Simulation summary

Q: What does r2SCAN give for Ni3Ga4Si3 (Im-3m)?
A: The volume is 14.0 Å³ per atom.

Q: What does r²SCAN+rVV10 give for RbLi3TiSe4 (P-43m)?
A: The volume is 29.6 Å³ per atom.

Q: What does r²SCAN+rVV10 give for CsGaS2-mC16?
A: The volume is 30.2 Å³ per atom.
Experimentally, it has a volume of 30.83 Å³/atom (diffraction).

Q: What does r²SCAN+rVV10 give for orthorhombic SrI2 (Pnma, orthorhombic)?
A: The volume is 38.2 Å³ per atom.
Experiment gives it a volume of 42.38 Å³/atom (diffraction).

Task: estimate the r2SCAN result for cubic Na3TmHg2Pb2 (Pn-3m, cubic).
Answer: volume 25.1 Å³ per atom

Q: What does r²SCAN+rVV10 give for trigonal Sc2OCl2 (P-3m1, trigonal)?
A: The volume is 17.0 Å³ per atom.

Task: estimate the r2SCAN result for orthorhombic Ca2BiVO6 (Cmc21, orthorhombic).
Answer: volume 14.7 Å³ per atom

Task: estimate the r²SCAN+rVV10 result for Na2Ge2Si2O7 (P-3).
Answer: volume 12.9 Å³ per atom

Q: What does r2SCAN give for monoclinic Li7Cr2O6F3 (C2/m, monoclinic)?
A: The volume is 8.2 Å³ per atom.

Q: What does r2SCAN give for tetragonal Mo5GeB2 (I4/mcm, tetragonal)?
A: The volume is 12.8 Å³ per atom.

Q: What does r2SCAN give for orthorhombic Sn2SbTe2 (Immm, orthorhombic)?
A: The volume is 31.8 Å³ per atom.

Task: estimate the r2SCAN result for hexagonal ZrPdSb (P63mc, hexagonal).
Answer: volume 20.1 Å³ per atom
When ZrPdSb (Pnma) is measured, the volume is 19.17 Å³/atom (diffraction).